| compound | space group | system | lab value | theory | volume per atom [Å³ per atom] |
|---|---|---|---|---|---|
| monoclinic Mg2CdZnO4 | C2/m | - | - | SevenNet-l3i5 (machine-learned potential) | 10.8 |
| tetragonal MnS | I-4m2 | - | MnS (F-43m): volume 21.95 Å³/atom (diffraction) | DFT-PBEsol | 19.3 |
| rhombohedral B2NP | R3m | 50% unlike-species pairs, Pm ordering | - | PET-MAD-S 1.6 (machine-learned potential) | 8.8 |
| monoclinic CdZnO2 | Cm | -2% isotropic strain within the (001) plane | - | PET-OMat-S+D3(BJ) (machine-learned potential) | 14.0 |